When CaPb4Te5 (space group I4/mmm, no. 139) is calculated with r2SCAN+SOC, the volume is 34.4 Å³ per atom.

We ran GGA-PBEsol on GeSi5 (space group P3m1, no. 156) (pressure: 0.5 GPa) and found that its volume is 20.3 Å³ per atom.

When AuTiZn2 (space group Fm-3m, no. 225) is calculated with r²SCAN, the volume is 15.1 Å³ per atom.

When SSc3Se2 (space group Cmcm, no. 63) is calculated with GGA-PBEsol, the volume is 19.0 Å³ per atom.

We ran GGA-PBEsol on Ge2MoSb2Zr (space group P4mm, no. 99) and found that its volume is 19.0 Å³ per atom.

When CuPt4 (space group I4/mmm, no. 139) is calculated with EAM (force field), the volume is 14.2 Å³ per atom.

We ran SCAN on AlAuCuZn (space group P4mm, no. 99) and found that its volume is 13.9 Å³ per atom.

We ran GGA-PBEsol on CuGaRh2 (space group Fm-3m, no. 225) and found that its volume is 12.9 Å³ per atom.

We ran r²SCAN on Nb2CuCS2 (space group P3m1) (at 7.5 GPa) and found that its volume is 14.1 Å³ per atom.

We ran GGA-PBEsol on C4MoSi2V (space group P3m1, no. 156) (pressure: 4 GPa) and found that its volume is 11.0 Å³ per atom.

We ran PET-OMat-S+D3(BJ) (machine-learned potential) on AlIn2N4Sc (space group C2/m, no. 12) and found that its volume is 11.2 Å³ per atom.

We ran LDA on Pb4S3Se2Sn (space group Imm2, no. 44) ((100) in-plane biaxial strain of -3%) and found that its volume is 24.8 Å³ per atom.

When Ca3InO (space group Pm-3m) (at 6 GPa) is calculated with LAK, the volume is 21.7 Å³ per atom.

We ran HSE on Li2SnO3 (space group Cmmm) (+1.2% uniaxial strain along [100]) and found that its volume is 10.3 Å³ per atom.

When Ge2P2Te5 (space group P-3m1) is calculated with LDA, the volume is 25.2 Å³ per atom.

We ran TPSS on AlAs2B (space group R3m, no. 160) ((0001) in-plane biaxial strain of +2%) and found that its volume is 19.2 Å³ per atom.

When BeZn4S4Te (space group R3m) (-3.6% uniaxial strain along [11-20]) is calculated with GGA-PBEsol, the volume is 19.5 Å³ per atom.

When AlLiRh2 (space group Fm-3m, no. 225) is calculated with HSE, the volume is 12.5 Å³ per atom.

When chalcopyrite AgAlS2 is calculated with PET-OMat-S (machine-learned potential), the volume is 21.6 Å³ per atom. Experimentally, AgAlS2 (I-42d) has a volume of 20.80 Å³/atom (diffraction).

When β-Mg2O7P2 is calculated with MACE-MPA-0 (machine-learned potential), the volume is 11.0 Å³ per atom. Measurements on it find a volume of 10.69 Å³/atom (diffraction).

We ran GGA-PBEsol on C4Ge2Si5Zr (space group P3m1, no. 156) and found that its volume is 14.0 Å³ per atom.

We ran r²SCAN on SSe2Zn3 (space group I-4m2, no. 119) and found that its volume is 21.6 Å³ per atom.

We ran GGA-PBEsol on Ga3AlPBi2As (space group Pmm2) and found that its volume is 26.2 Å³ per atom.

We ran r2SCAN+D3(BJ) on Rb2Ag2ThO4 (space group C2/m) and found that its volume is 19.2 Å³ per atom.

When Ag2In3 (space group P-3m1, no. 164) is calculated with GGA-PBEsol, the volume is 22.3 Å³ per atom.

When YCu4Zn2 (space group I4/mmm) is calculated with LDA, the volume is 13.8 Å³ per atom.

When AlN2Ti (space group I4_1/amd, no. 141) is calculated with r²SCAN, the volume is 9.0 Å³ per atom.

When GeS (space group Cmc2_1, no. 36) is calculated with rev-vdW-DF2, the volume is 21.0 Å³ per atom. As measured, GeS (Pnma) has a volume of 20.48 Å³/atom (diffraction).

When LaIr2Al2B (space group P4/mmm) is calculated with vdW-DF, the volume is 17.7 Å³ per atom.

We ran HSEsol on NbO4Sr2 (space group I4/mmm, no. 139) (uniaxial strain ε = +1% along [110]) and found that its volume is 14.2 Å³ per atom.

When BPt2 (space group Pnnm, no. 58) is calculated with r²SCAN, the volume is 13.1 Å³ per atom.

When WMoCuPt (space group Pmmm) is calculated with GGA-PBEsol, the volume is 14.3 Å³ per atom.